DFT results

formula & symmetry & method & remark & formation energy [eV/atom] & measured \\
\hline
MgLaPd2 & R-3m & r²SCAN & - & -0.76 & - \\
Si$_{3}$Sb$_{4}$ & #227 & r²SCAN & - & 0.41 & - \\
NaF3 & R-3m & RPA@r2SCAN & - & -1.33 & - \\
YScCu2Ga2 & P-3m1 & LDA & - & -0.57 & - \\
MgCu4In & F-43m & GGA-PBEsol & - & -0.12 & - \\
SnTe & #156 & HSE06 & doubtful: it includes the strain energy of another functional's geometry & -0.20 & SnTe (Fm-3m): formation enthalpy -60.67 kJ/mol (298 K, mass spectrometry of the vapour) \\
CdPb$_{4}$S$_{5}$ & #79 & HSE06 & - & -0.57 & - \\
Ni$_{10}$CoMn & #12 & HSE06 & - & -0.15 & - \\
BaBiO₆SnTa & Cm & r²SCAN & - & -2.32 & - \\
BeZnSnSiAs4 & I-4 & GGA-PBEsol & - & -0.15 & - \\
NiMn$_{2}$Cr & #225 & optPBE-vdW & doubtful & 0.02 & - \\
Pt2Se3S & P2/m & optB88-vdW & doubtful: it includes the strain energy of another functional's geometry & -0.39 & - \\
MoAlSb & I4mm & GGA-PBEsol & - & -0.18 & - \\
Y4Te5Se3 & Fmm2 & GGA-PBEsol & - & -1.35 & - \\
AgIn4AlTe8 & P-42m & r²SCAN & - & -0.45 & - \\
ordered Cs$_{1.5}$Na$_{0.5}$AuAs$_{0.5}$P$_{0.5}$ & #6 & r²SCAN & - & -0.55 & - \\
Bi3InS6 & R3m & N12 & doubtful: it includes the strain energy of another functional's geometry & -0.33 & - \\
InCdCuS$_{3}$ & #8 & SOGGA & - & -0.50 & - \\
Mg$_{7}$S$_{5}$SeTe & #160 & GGA-PBEsol & - & -1.33 & - \\
LaAuGa2 & R-3m & LAK & doubtful: it includes the strain energy of another functional's geometry & -0.66 & - \\
ordered Hf$_{0.5}$Zr$_{0.25}$Ti$_{0.25}$N & #187 & TM & - & -1.80 & - \\
Sn$_{3}$CdSr$_{2}$ & #8 & BEEF-vdW & - & -0.47 & - \\
InGa2Al2Sb5 & R3m & PET-OMat-S (machine-learned potential) & - & -0.12 & - \\
RbCsTe & #129 & LDA & doubtful: it includes the strain energy of another functional's geometry & -1.02 & - \\
Ag2Au2Br3Cl5 & P1 & SevenNet-0+D3(BJ) (machine-learned potential) & - & -0.46 & - \\
RbAgH2Cl4 & I222 & GGA-PBEsol & - & -0.92 & - \\
ordered AlP$_{0.8}$Sb$_{0.2}$ & #160 & r2SCAN+D3(BJ) & - & -0.57 & - \\
LaGaOS2 & Pbcm & MACE-MPA-0 (machine-learned potential) & - & -1.96 & - \\
Al$_{3}$RuZr$_{2}$ & #166 & PET-OMAD-S (machine-learned potential) & - & -0.60 & - \\
Al$_{3}$CaGe & #8 & PET-OMat-S (machine-learned potential) & doubtful & -0.24 & - \\
B$_{6}$C & #166 & PET-OMat-S (machine-learned potential) & - & -0.01 & - \\
CuSbSn & F-43m & GGA-PBEsol & - & 0.03 & - \\